Simulation summary

Task: estimate the PET-OMat-S (machine-learned potential) result for Al2Ga2SiO8 (C2/m) (-0.8% uniaxial strain along [100]).
Answer: volume 10.1 Å³ per atom

Task: estimate the PBE+D3(BJ) result for InGaS₂ (P3̄m1, trigonal).
Answer: volume 23.8 Å³ per atom

Q: What does rev-vdW-DF2 give for HfSSe (P3m1, trigonal)?
A: The volume is 23.2 Å³ per atom.

Task: estimate the rev-vdW-DF2 result for LaCu₄Al₈ (I4/mmm, tetragonal).
Answer: volume 16.0 Å³ per atom

Task: estimate the rev-vdW-DF2 result for WCu (Pm3̄m, cubic).
Answer: volume 13.8 Å³ per atom

Task: estimate the LDA result for HfWN (Cm, monoclinic).
Answer: volume 13.0 Å³ per atom

Q: What does PBE+D3(BJ) give for NbNBr (P3̄m1, trigonal)?
A: The volume is 17.3 Å³ per atom.

Q: What does r²SCAN give for wolframite-type ScTaO₄?
A: The volume is 11.6 Å³ per atom.

Task: estimate the revPBE result for KScHf₂O₆ (Amm2, orthorhombic).
Answer: volume 14.3 Å³ per atom

Q: What does vdW-DF-cx give for GeSnO2 (P4mm)?
A: The volume is 16.0 Å³ per atom.

Q: What does PBEsol give for CrRe2O9 (P4/mmm)?
A: The volume is 12.8 Å³ per atom.

Q: What does r²SCAN give for GeSiO₄ (Cmmm, orthorhombic)?
A: The volume is 8.6 Å³ per atom.

Task: estimate the r²SCAN result for Pb₅SiC₂ (P3m1, trigonal).
Answer: volume 23.4 Å³ per atom

Task: estimate the SevenNet-l3i5 (machine-learned potential) result for HfTa3C2N2 (P3m1) (-0.8% uniaxial strain along [0001]).
Answer: volume 11.7 Å³ per atom

Task: estimate the PET-MAD-S 1.6 (machine-learned potential) result for NbTi3Si2Ge2 (Pmm2) (+1.6% biaxial strain in the (001) plane).
Answer: volume 15.8 Å³ per atom

Q: What does r²SCAN give for Bi₂Ru₂O₇ (Fd3̄m, cubic) (-0.5% biaxial strain in the (110) plane)?
A: The volume is 12.3 Å³ per atom.

Q: What does PBE give for NiPd (R3̄m, rhombohedral)?
A: The volume is 13.3 Å³ per atom.

Q: What does MACE-MPA-0 (machine-learned potential) give for VNbS₄ (Cmmm, orthorhombic) (+1% biaxial strain in the (001) plane)?
A: The volume is 19.2 Å³ per atom.

Q: What does GFN1-xTB (tight binding) give for Ga₃Al₃As₅Sb (P3m1, trigonal) (-2% biaxial strain in the (0001) plane)?
A: The volume is 23.0 Å³ per atom.

Q: What does PBE give for monoclinic LiYO₂ (P2₁/c, monoclinic) (+2.4% biaxial strain in the (001) plane)?
A: The volume is 13.5 Å³ per atom.
Experimentally, unstrained LiYO2 (P21/c) has a volume of 12.87 Å³/atom (diffraction).

Q: What does GFN1-xTB (tight binding) give for Al₇Ga₂P₃As₆ (Cm, monoclinic) (-4.5% uniaxial strain along [100])?
A: The volume is 21.4 Å³ per atom.

Q: What does r²SCAN give for MgZn₂SSe₂ (P3̄m1, trigonal)?
A: The volume is 18.4 Å³ per atom.

Task: estimate the MACE-MPA-0+D3(BJ) (machine-learned potential) result for GaAl₂BN₄ (Pm, monoclinic).
Answer: volume 9.5 Å³ per atom

Task: estimate the GFN1-xTB (tight binding) result for SnGe₃ (P3m1, trigonal).
Answer: volume 26.2 Å³ per atom

Task: estimate the LDA result for MoTiSe₃Te (P2₁/m, monoclinic) (-0.5% uniaxial strain along [100]).
Answer: volume 21.0 Å³ per atom

Task: estimate the GFN1-xTB (tight binding) result for GeSi₂N₄ (P2₁/m, monoclinic) (-1.5% biaxial strain in the (001) plane).
Answer: volume 11.6 Å³ per atom

Task: estimate the PET-MAD-S 1.6 (machine-learned potential) result for HfZr2Nb2N5 (Cm) (-3% uniaxial strain along [010]).
Answer: volume 11.5 Å³ per atom

Task: estimate the PBEsol result for CuAgAl (Pmmm, orthorhombic).
Answer: volume 17.5 Å³ per atom

Task: estimate the PET-MAD-S 1.6 (machine-learned potential) result for Ni₂GeSi (Pmc2₁, orthorhombic).
Answer: volume 12.6 Å³ per atom

Task: estimate the PBEsol result for cubic double perovskite Ba₂YTaO₆.
Answer: volume 14.9 Å³ per atom

Task: estimate the AM05 result for InGaAlP₃ (P3m1, trigonal) (+2% biaxial strain in the (0001) plane).
Answer: volume 22.7 Å³ per atom

Task: estimate the PBE result for ScCuTe₂ (P3m1, trigonal) (+1% uniaxial strain along [11-20]).
Answer: volume 26.5 Å³ per atom